Ru5Ir (space group P-62m), neutral V_Ru (next to 2 Ir and 10 Ru), periodic cell with 36 atoms by r2SCAN+SOC => DOS near E_F (about ±0.4 eV) 0.846 states/eV per atom
HfZrPtS6 (space group P3m1), neutral V_S (site 3 of 6), relative to the pure elements, supercell of 36 atoms by r2SCAN+D3(BJ) => E_f 4.1 eV
FrCs2NbO4 (space group I-42m) by HSE06 => electron effective mass 0.45 m0
Ca6HfS8 (space group Fm-3m) by r2SCAN => cell parameter a 11.31 Å, density 3.102 g/cc, mean NN distance 2.710 Å, S–neighbour distance averaged over the 5 closest atoms 2.796 Å
LaY4As5 (space group C2/m), (100) surface, 11.9 Å film by PBEsol => work function Φ 3.9 eV
pyrochlore Ca2Ru2O7, Re_Ru, 1 out of 8 by HSE12s (remark: doubtful: the cell isn't fully relaxed) => DOS near E_F (about ±0.4 eV) 0.024 states/eV per atom, spin polarisation of the electronic states near the Fermi level 4.68 %, total spin moment m_s of the cell 5 μB, highest spin magnetic moment among all atomic sites 1.872 μB
Rb2MnHgCl6 (space group Fm-3m), (100) surface, 7.2 Å film by PBEsol (remark: not the ground state) => magnetic moment per atom 0.3 μB/atom
CN (space group Pnnm), Ga_C, 1 out of 32 by r2SCAN+D3(BJ)-ATM => total spin moment m_s of the cell 1 μB, highest spin magnetic moment among all atomic sites 0.159 μB
(1 0 0) LaCoNiAs2 surface (space group I-4m2), 8.1 Å thick by PBEsol => work function Φ 4.0 eV
Ba4Ag4ZnCoO4Se4 (space group Cmmm) by SevenNet-l3i5 (machine-learned potential) => highest zone-center phonon frequency of the computed cell 419.2 1/cm
La5Ru2Zn (space group Fmmm), neutral N_i, periodic cell with 32 atoms by TASK => DOS near E_F (about ±0.4 eV) 0.720 states/eV per atom
Ta3NbSn2O12 (space group P1) by r2SCAN => heat of formation -2.7 eV/atom
NbW3CoNi3Ge4 (space group Pm) by r2SCAN+rVV10 => DOS near E_F (about ±0.4 eV) 0.515 states/eV per atom, E_mix (ref. NbW3Ni4Ge4 and NbW3Co4Ge4, both Pm) 7.219 meV atom⁻¹
HfRhSn (space group P-62c) by HISS => DOS near E_F (about ±0.4 eV) 0.238 states/eV per atom
BaCa2Br6 (space group P-31m), neutral Br vacancy, 27-atom cell by r2SCAN+D3(BJ)-ATM => total spin moment m_s of the cell 1 μB, highest spin magnetic moment among all atomic sites 0.072 μB
Hf3RhCo2Al3 (space group P31m), neutral V_Hf, periodic cell with 27 atoms by AM05 => DOS near E_F (about ±0.4 eV) 0.704 states/eV per atom
Sn4Ge3Si9 (space group Pm), neutral Ge_i, periodic cell with 32 atoms by r2SCAN => maximum displacement of a host atom from its unrelaxed position 0.183 Å
Ga4BP5 (space group R3m), (11-20) surface, 3.7 Å film by HSE06 => calculated E_g (direct) 2.574 eV
GaS (space group R-3m), Ir_S, 1 out of 14 by optB86b-vdW => calculated largest E_g near the Fermi energy 1.133 eV, calculated occupied-unoccupied gap 0.000 eV; vs expt.: GaS (3-layer polytype, R-3m): band gap 2.55 eV (film, room-temperature photoluminescence)
TaNbSi3C5 (space group P3m1), neutral Ta interstitial, 40-atom cell by PBEsol => DOS near E_F (about ±0.4 eV) 0.325 states/eV per atom
AgBrCl (space group Cm), sheet, 4 layers by optB86b-vdW (remark: doubtful) => work function Φ 6.4 eV
Ta2NbRu3GeSi2 (space group Amm2) by optB88-vdW (remark: doubtful: it includes the strain energy of another functional's geometry) => heat of formation -0.5 eV/atom
AlBN2 (space group C222), C substituting for N (next to 4 B), under +3% of biaxial strain in the (110) plane ({100} on the underlying cubic axes), 1 in 16 by revTPSS => total spin moment m_s of the cell 1 μB, highest spin magnetic moment among all atomic sites 0.234 μB
TaW3N4 (space group Pmm2), neutral V_Ta, relative to the pure elements, supercell of 32 atoms by HSE06 (remark: doubtful: it includes the strain energy of another functional's geometry) => E_f 0.3 eV
In4AlP5 (space group I-4m2) by PET-OMAD-S (machine-learned potential) => volume 24 Å3/atom
(0 1 0) Ta3NbV surface (space group C2/m), 9.1 Å thick by HSE06 (remark: doubtful: it includes the strain energy of another functional's geometry) => specific surface energy 2.5 J/m2
Ba3SnO (space group Imma), S_O, 1 out of 6 by CAM-B3LYP => calculated largest E_g near the Fermi energy 2.270 eV, calculated occupied-unoccupied gap 2.270 eV
(0 0 1) Rh2Ga5 surface (space group C2/c), 10.7 Å thick by r2SCAN => calculated bandgap 0.0 eV
Cu8In3Sn (space group Cm), neutral V_Cu (site 4 of 4), relative to the pure elements, supercell of 36 atoms by LDA (remark: doubtful: it includes the strain energy of another functional's geometry) => E_f 0.9 eV
VCdI4 (space group C2/m), 2D sheet, 1L by LDA => highest spin magnetic moment among all atomic sites 2.774 μB
LaSe2 (space group Pma2), As_Se (site 4 of 4), 1 out of 16 by HSE06 (remark: doubtful) => total spin moment m_s of the cell 0.000 μB, highest spin magnetic moment among all atomic sites 0.000 μB
BaAu2AgGa (space group I-4m2), (100) surface, 4.4 Å film by r2SCAN => work function Φ 2.9 eV